DFT results

Calculations on TaCoNi2 (Amm2) (+1.5% biaxial strain in the (001) plane) with CHGNet 0.3.0 (machine-learned potential) yield a volume of 12 Å³/atom.
With DFT-PBEsol, we obtain for AlIn$_{5}$N$_{4}$P$_{2}$ (P3m1, trigonal) ([11$\bar{2}$0] axis strained uniaxially by -1%) a volume of 17 Å³/atom.
Measurements on C2H5O3Re (P21/c) find a volume of 11.16 Å³/atom (150 K, diffraction). With HSE06+D3, we obtain for C$_{2}$H$_{5}$O$_{3}$Re (P2$_{1}$/c, monoclinic) a volume of 11 Å³/atom.
Calculations on Al$_{2}$GaInP$_{4}$ (P222, orthorhombic) with DFT-PBEsol yield a volume of 17 Å³/atom.